Formula	Symmetry	Case	Functional	V/N [Å^3/atom]	experimental value
Zn3Te2Se	Immm, #71	-	r2SCAN	22.0	-
CrB-type vanadium monoboride	-	-2.4% uniaxial strain along [010]	PBEsol	8.7	unstrained VB (Cmcm): volume 9.16 Å³/atom (295 K, diffraction)
K2GeCl6	I4/m, #87	-	PBEsol	25.6	-
Ba2CoAuN	P4/mmm, #123	at 3 GPa	r2SCAN+rVV10	22.0	-
VWO5	Amm2, #38	-	HSE06	12.5	-
CaMgS2	R-3m, #166	-	LDA	19.2	-
NbRh7	Fm-3m	-	PET-MAD-S 1.6 (machine-learned potential)	14.1	-
HfZrNiS4	Cm, #8	-	PET-OMat-S+D3(BJ) (machine-learned potential)	18.3	-
BaPdGe3	I4mm	at 0.5 GPa	HSE06	21.5	-
RbFe2As2	I4/mmm, #139	-	r2SCAN	20.4	-
brookite TiO2	Pbca	-	r2SCAN+SOC	10.7	volume 10.72 Å³/atom (diffraction)
PbSe2	Pa-3	+2.4% biaxial strain in the (111) plane	r2SCAN	31.8	-
Zr2HgN	Cmcm	-	vdW-DF3-opt1	16.6	-
SnSi5N8	Pm, #6	-	PET-OMAD-S+D3(BJ) (machine-learned potential)	11.1	-
InAlN2	I-42d, #122	-1% uniaxial strain along [001]	PBEsol	12.6	-
rubidium (Rb)	I4/mmm, #139	-	PBEsol	86.0	Rb (Im-3m): volume 88.14 Å³/atom (77 K, diffraction)
LiIn2AlCl6	Fm-3m, #225	-	PBEsol	22.4	-
ZnCd2SSe2	P3m1, #156	-	PET-MAD-S 1.6 (machine-learned potential)	20.6	-
Mg4Se3Te	Cm	-	PET-OMAD-S (machine-learned potential)	27.8	-
Cu2InGaSe4	I-42m, #121	-	optB88-vdW	24.4	-
SnH	R-3m, #166	-	LDA	18.0	-
LaTeBr	P4/nmm, #129	-	PBEsol	29.5	-
Cu2SnTe3	Imm2	+1% biaxial strain in the (010) plane	PET-OMAD-S (machine-learned potential)	28.5	-
SrRu2O6	P-31m, #162	-	GAM	14.2	-